DFT results

When orthorhombic cobalt manganese chromium oxide CoMn₂Cr₂O₈ (Imm2) is calculated with DFT-r2SCAN, the energy of formation is -2.04 eV/atom. When TlRu(PO4)2 (R-3) is calculated with DFT-r2SCAN, the volume is 14.2 Å³/atom. When trigonal manganese telluride MnTe₂ (P-3m1) is calculated with DFT-r2SCAN, the largest atomic moment is 3.69 μB, the magnetisation is 0.44 T, the size of the spin polarisation at Fermi level is 69 % and the lead of parallel spins over the best other order is 56 meV per magnetic atom. Experiment gives MnTe2 (pyrite, Pa-3) an ordered moment of 5 μB (for Mn). We ran DFT-r2SCAN on monoclinic HfTiN₂Cl₂ (P2₁/m) and found that its electronic permittivity by r2SCAN is 5.81. When monoclinic NiTeO₃·H₂O (P2₁) is calculated with r2SCAN+U, the net moment is 0.00 μB/atom. When cubic gadolinium nickel boride GdNi₃B (Pm-3m) is calculated with DFT-r2SCAN, the density is 8.86 g/cm³, the energy above competing phases is 138 meV/atom, the cohesive energy is 5.15 eV/atom and the states at Fermi level is 0.81 per eV per atom. We ran DFT-r2SCAN on monoclinic sodium copper sulfide NaCu₄S₄ (P2/c) and found that its calculated band gap is 0.00 eV. We ran DFT-r2SCAN on cubic Mn₃PN₄ (P-43m) and found that its density is 4.82 g/cm³, its cohesive energy is 4.68 eV/atom and its states at Fermi level is 0.17 per eV per atom. We ran r2SCAN+U on monoclinic manganese chromium oxide Mn₇CrO₁₂ (C2/c) (remark: the magnetic order is undecided) and found that its net moment is 1.55 μB/atom. When orthorhombic intermetallic EuMgPb (Pnma) is calculated with DFT-r2SCAN, the net moment is 2.34 μB/atom. When triclinic BiC₆F₃ (P-1) is calculated with a learned potential, on a structure that the potential relaxed and DFT didn't, the volume by a learned potential, on a structure that it relaxed and DFT didn't is 11.32 Å³ per atom, the formation energy by a learned potential, on a structure that it relaxed and DFT didn't is -0.924 eV per atom and the energy above rivals by a learned potential, on a structure that it relaxed and DFT didn't is 26 meV per atom. We ran r2SCAN+rVV10 on LiClO4 (Cmcm) and found that its volume is 11.0 Å³/atom. As measured, LiClO4 (Pnma) has a volume of 11.91 Å³/atom (173 K, diffraction). We ran DFT-PBEsol on Zr6CuSn (Fm-3m) and found that its volume is 20.4 Å³/atom. We ran DFT-r2SCAN on trigonal EuB₂O₃F₂ (P321) (remark: the magnetic order is undecided) and found that its largest atomic moment is 6.82 μB, its magnetisation is 1.05 T and its lead of parallel spins over the best other order is 0.0 meV per magnetic atom. When trigonal NH₄VCl₃ (P-3) is calculated with r2SCAN+rVV10, the calculated least direct gap is 2.66 eV. We ran r2SCAN+U+rVV10 on MgFe2Br6 (Pnnm) and found that its density is 4.53 g/cm³ and its energy above competing phases is 51 meV/atom. When cubic nickel iridium hydride Ni₃IrH (Pm-3m) is calculated with DFT-r2SCAN, the shear modulus is 94 GPa and the Young's modulus is 250 GPa. When triclinic thallium mercury sulfide Tl₂Hg₃S₄ (P1) is calculated with r2SCAN+rVV10, the volume is 26.2 Å³/atom. Experimentally, Tl2Hg3S4 (C2/c) has a volume of 25.07 Å³/atom (293 K, diffraction). When tetragonal cobalt fluoride CoF₃ (I4₁/a) is calculated with r2SCAN+U, the lead of the best altermagnetic order over the best other is 7.3 meV per magnetic atom. When rhombohedral La₂SbAs (R-3m) is calculated with DFT-r2SCAN, the energy of formation is -1.67 eV/atom. When tetragonal Ra₂AcSbO₆ (I4/m) is calculated with r2SCAN, harmonic, the lowest optical phonon at Γ (negative if imaginary) by r2SCAN is -2 cm⁻¹, the highest phonon at Γ without the LO shift by r2SCAN is 709 cm⁻¹, the lowest phonon among the waves that double the cell (negative if imaginary) by r2SCAN is 45 cm⁻¹ and the top of the phonon spectrum by r2SCAN is 709 cm⁻¹. When monoclinic La₄O₄Te₃I₄ (P2) is calculated with r2SCAN+rVV10, the static permittivity is 9.9. We ran DFT-r2SCAN on orthorhombic intermetallic Re₅CoAl₃ (Fmm2) and found that its energy of formation is -0.25 eV/atom. When trigonal Be₂As₂O₇ (P-3) is calculated with DFT-HSE06, the calculated band gap is 6.04 eV.